Simulation summary

* moganite (SiO2): SevenNet-0 (machine-learned potential) volume 13.9 A^3/atom; vs measured: volume = 12.67 Å³/atom (298 K, diffraction)
* In2Ga4AsP5 (space group Cm): r2SCAN volume 22.4 A^3/atom